Computed values

PBEsol predicts that HgAl2SnBr4 in C2/m has a density of 4.777 g/cm³, a mean distance to the nearest neighbour of 2.693 Å, a lattice constant a of 14.23 Å, a lattice constant b of 3.954 Å, a lattice constant c of 9.319 Å and a β of the conventional cell of 113.3 °.
r²SCAN predicts that Co2Al2SnSi in Imma has a density of 5.898 g/cm³, a mean distance to the nearest neighbour of 2.460 Å, a lattice constant a of 5.652 Å, a lattice constant b of 5.660 Å, a lattice constant c of 11.22 Å and a mean distance from the Sn site to its 9 nearest neighbours of 2.703 Å.
r²SCAN gives In4P3Sb in Pmm2 a density of 5.019 g/cm³, a mean distance to the nearest neighbour of 2.594 Å, a lattice constant a of 4.292 Å, a lattice constant b of 8.594 Å, a lattice constant c of 6.045 Å and a mean distance from the P site to its 4 nearest neighbours of 2.579 Å.
r²SCAN predicts that Ti2CuAl5 in Cmmm has a density of 4.099 g/cm³, a mean distance to the nearest neighbour of 2.697 Å, a lattice constant a of 7.673 Å, a lattice constant b of 7.927 Å, a lattice constant c of 3.918 Å and a mean distance from the Cu site to its 12 nearest neighbours of 2.755 Å.
r²SCAN predicts that sodium antimonite (NaSbO2) in C2/c has a density of 4.749 g/cm³, a mean distance to the nearest neighbour of 2.055 Å, a lattice constant a of 7.512 Å, a lattice constant b of 7.595 Å, a lattice constant c of 5.547 Å and a β of the conventional cell of 128.6 °.
When KHF2 (tetragonal, I4/mcm) is measured, the density is 2.37 g/cm³ (298 K). r²SCAN gives potassium bifluoride (KHF2) in R-3m a density of 1.906 g/cm³, a mean distance to the nearest neighbour of 1.516 Å, a lattice constant a of 4.057 Å, a lattice constant c of 14.32 Å and a mean distance from the F site to its first shell of neighbours of 1.136 Å.
r²SCAN gives CaAl2Sb2 in R-3m a density of 3.924 g/cm³, a mean distance to the nearest neighbour of 2.755 Å, a lattice constant a of 4.315 Å, a lattice constant c of 26.58 Å and a mean distance from the Sb site to its 3 nearest neighbours of 2.722 Å.
r²SCAN gives BaSrMgMoO6 in F-43m a density of 5.719 g/cm³, a mean distance to the nearest neighbour of 2.118 Å, a lattice constant a of 8.002 Å and a mean distance from the Mg site to its 6 nearest neighbours of 2.081 Å.
PBEsol predicts that Lu3Ni2O6 in I4/mmm has a density of 9.955 g/cm³, a mean distance to the nearest neighbour of 2.035 Å, a lattice constant a of 3.755 Å, a lattice constant c of 17.47 Å and a mean distance from the Lu site to its first shell of neighbours of 2.283 Å.
r²SCAN gives AuBiW2O8 in I-4 a density of 9.165 g/cm³, a mean distance to the nearest neighbour of 1.908 Å, a lattice constant a of 5.335 Å, a lattice constant c of 11.48 Å and a mean distance from the Au site to its 8 nearest neighbours of 2.554 Å.
r²SCAN gives CsLiSnF6 in P312 a density of 3.767 g/cm³, a mean distance to the nearest neighbour of 2.098 Å, a lattice constant a of 5.370 Å, a lattice constant c of 6.577 Å and a mean distance from the Sn site to its 6 nearest neighbours of 1.977 Å.
PBEsol gives Zr2RhHg in P4/mmm a density of 10.67 g/cm³, a mean distance to the nearest neighbour of 2.877 Å, a lattice constant a of 3.118 Å, a lattice constant c of 7.778 Å and a mean distance from the Rh site to its 8 nearest neighbours of 2.810 Å.
r²SCAN predicts that MgYCu3Ag in R3m has a density of 6.891 g/cm³, a mean distance to the nearest neighbour of 2.717 Å, a lattice constant a of 5.143 Å, a lattice constant c of 12.99 Å and a mean distance from the Y site to its 16 nearest neighbours of 3.083 Å.
rVV10 predicts that germanium ditelluride (GeTe2) in I4/mmm has a density of 5.761 g/cm³, a mean distance to the nearest neighbour of 2.862 Å, a lattice constant a of 4.326 Å, a lattice constant c of 20.20 Å and a mean distance from the Ge site to its 5 nearest neighbours of 3.007 Å.
HSE06 predicts that Y2SnMoO8 in I-4 has a density of 5.785 g/cm³, a mean distance to the nearest neighbour of 1.943 Å, a lattice constant a of 5.200 Å, a lattice constant c of 11.05 Å and a mean distance from the Sn site to its 4 nearest neighbours of 1.970 Å.
r²SCAN gives CsLiTeBr5Cl in P1 a density of 3.388 g/cm³, a mean distance to the nearest neighbour of 2.735 Å, a lattice constant a of 6.910 Å, a lattice constant b of 6.945 Å, a lattice constant c of 8.175 Å and a mean distance from Cl to its 2 nearest neighbours of 2.545 Å.
r²SCAN predicts that HfRhAu2 in P4/mmm has a density of 16.54 g/cm³, a mean distance to the nearest neighbour of 2.868 Å, a lattice constant a of 4.055 Å, a lattice constant c of 4.124 Å and a mean distance from the Hf site to its 12 nearest neighbours of 2.884 Å.
r²SCAN gives LaTi2PdAu in I4mm a density of 8.295 g/cm³, a mean distance to the nearest neighbour of 2.744 Å, a lattice constant a of 4.470 Å, a lattice constant c of 10.78 Å and a mean distance from the Au site to its 5 nearest neighbours of 2.663 Å.
r²SCAN predicts that Hf2ZrSe4S2 in Cm has a density of 6.121 g/cm³, a mean distance to the nearest neighbour of 2.584 Å, a lattice constant a of 19.38 Å, a lattice constant b of 3.775 Å, a lattice constant c of 6.145 Å and a β of the conventional cell of 91.62 °.
r2SCAN+D3(BJ) gives As4Se3SCl4 in Cm a density of 3.945 g/cm³, a mean distance to the nearest neighbour of 2.444 Å, a lattice constant a of 12.32 Å, a lattice constant b of 7.497 Å, a lattice constant c of 8.910 Å and a β of the conventional cell of 133.4 °.
r2SCAN+D3(BJ) gives antimony(III) oxyfluoride (SbOF) in Pna21 a density of 5.148 g/cm³, a mean distance to the nearest neighbour of 1.972 Å, a lattice constant b of 7.811 Å, a lattice constant c of 4.461 Å and a mean distance from the Sb site to its 3 nearest neighbours of 1.973 Å.
PBEsol predicts that CeTaSbO in P4/nmm has a density of 9.824 g/cm³, a mean distance to the nearest neighbour of 2.582 Å, a lattice constant a of 4.011 Å, a lattice constant c of 9.639 Å and a mean distance from the Ce site to its 4 nearest neighbours of 2.334 Å.
r²SCAN predicts that Zn2InPN4 in I-4 has a density of 5.976 g/cm³, a mean distance to the nearest neighbour of 1.816 Å, a lattice constant a of 4.553 Å, a lattice constant c of 8.916 Å and a mean distance from the In site to its 4 nearest neighbours of 2.124 Å.
Experimentally, RuAl2 (Fddd) has a density of 6.206 g/cm³ (X-ray) and a = 8.011, b = 4.716, c = 8.788 Å (orthorhombic TiSi2 type, ceramic, powder XRD, on the paper's own axes). r²SCAN gives RuAl2 in Fddd a density of 6.250 g/cm³, a mean distance to the nearest neighbour of 2.569 Å, a lattice constant a of 4.704 Å, a lattice constant b of 7.977 Å, a lattice constant c of 8.782 Å and a shortest distance from Ru to another atom of 2.569 Å.